Simulation summary

Calculations on ScAl5N6 (P3m1, no. 156) (-3% biaxial strain parallel to (0001)) with r²SCAN (remark: without LO-TO splitting) yield a top zone-centre optical mode of 894 cm⁻¹.
With rVV10, we obtain for SnTi2Te6 (P-31m, no. 162) a ΔE_f of -0.43 eV atom⁻¹.
With r²SCAN, we obtain for Ba2SrO3 (Immm) (+3% uniaxial strain along [010]) a unit-cell parameter a of 3.788 angstrom, a b of 5.580 angstrom, a cell length c of 11.47 angstrom, a density of 5.620 g/cm^3, a mean nearest-neighbor separation of 2.641 angstrom and a distance from barium to the closest atom in its first coordination shell of 2.685 angstrom.
Calculations on Cd2Sn2SSe2Te (Pmm2, no. 25) with PET-MAD-S 1.6 (machine-learned potential) yield a volume per atom of 25.8 Å3/atom.
Calculations on BaSr2In4O9 (R32) with r²SCAN (remark: without LO-TO splitting) yield a top zone-centre optical mode of 674 cm⁻¹.
With r²SCAN+D3(BJ), we obtain for HfPtS3Se (Cm) a softest optical mode frequency at q = 0 (negative if unstable) of 24.76 cm⁻¹.
Calculations on YSc2AlN4 (R-3m) with PET-OMat-S (machine-learned potential) yield a volume per atom of 11.5 Å3/atom.
With GLLB-SC, we obtain for Hf2ZrTiS8 (Pm, no. 6) a harmonic average of the effective mass of holes over crystal directions of 0.395 mₑ.
Calculations on S (C2221) with HSEsol yield a calculated E_gap of 2.62 eV. As measured, S (orthorhombic, Fddd) has a band gap of 2.6 eV.
With r²SCAN, we obtain for Mn2FeRu (Pmm2, no. 25) (4 GPa) a unit-cell parameter a of 2.544 angstrom, a b of 3.973 angstrom, a cell length c of 4.349 angstrom, a density of 10.08 g/cm^3, a mean nearest-neighbor separation of 2.448 angstrom and a mean distance d_avg of the 12 nearest atoms from the Ru site of 2.506 angstrom.
With GGA-PBEsol, we obtain for Sn4MgS5 (R-3m) a softest optical mode frequency at q = 0 (negative if unstable) of 41.09 cm⁻¹.
Calculations on ScIn3Ga2N6 (P3m1) with MACE-MPA-0+D3(BJ) (machine-learned potential) yield a softest optical mode frequency at q = 0 (negative if unstable) of 43.28 cm⁻¹.
With GGA-PBEsol, we obtain for SrZn2 (P4/nmm) a volume per atom of 23.8 Å3/atom. When SrZn2 (Imma) is measured, the volume is 24.28 Å³/atom (diffraction).
With G0W0+BSE, we obtain for silver nitrate (AgNO3) (R-3c, no. 167) a binding energy E_b of the lowest-energy direct exciton of 1.944 eV, an excitation energy of the lowest-lying bright excitonic state of 4.817 eV and a refractive index at 589 nm including excitonic effects of 1.728. In the lab, AgNO3 (Pbca) shows a refractive index of 1.744 (293 K).
Calculations on InAlMo2O8 (P-3m1) (+0.5% biaxial strain in the (0001) plane) with GGA-PBEsol yield an E_strain of 0.415 meV atom⁻¹ and a mean in-plane normal stress in the tension-positive convention of 0.828 GPa.
With GGA-PBEsol, we obtain for InGa3N4 (R3m, no. 160) a softest optical mode frequency at q = 0 (negative if unstable) of 73.92 cm⁻¹.
With GGA-PBEsol, we obtain for LiCuGa2Se2S2 (C2, no. 5) a ΔE_f of -0.74 eV atom⁻¹.
With r²SCAN+SOC, we obtain for WCr2 (Fd-3m, no. 227) a calculated E_gap of 0.00 eV.
Calculations on Bi3InS6 (R3m, no. 160) (+1.5% biaxial strain parallel to (0001)) with PET-MAD-S 1.6+D3(BJ) (machine-learned potential) yield a volume per atom of 25.2 Å3/atom.
Calculations on RbKO (F-43m, no. 216) with DFT-LDA (remark: without LO-TO splitting) yield a top zone-centre optical mode of 216 cm⁻¹.
With rev-vdW-DF2, we obtain for Ge2SeTe (R3m) (+1% biaxial strain in the (0001) plane) a strain component in the direction normal to (0001) of -0.917 %.
Calculations on rutile GeO2 (P42/mnm) (+6.75% shear strain between [001] and [110]) with B3LYP yield a softest optical mode frequency at q = 0 (negative if unstable) of 173.9 cm⁻¹.
With r²SCAN+SOC, we obtain for Os3As2 (P-3m1, no. 164) a volume per atom of 15.5 Å3/atom.
With DFT-LDA, we obtain for RbBa2TaO5 (Immm) (-1.6% biaxial strain in the (010) plane) a calculated minimum vertical band gap of 3.337 eV.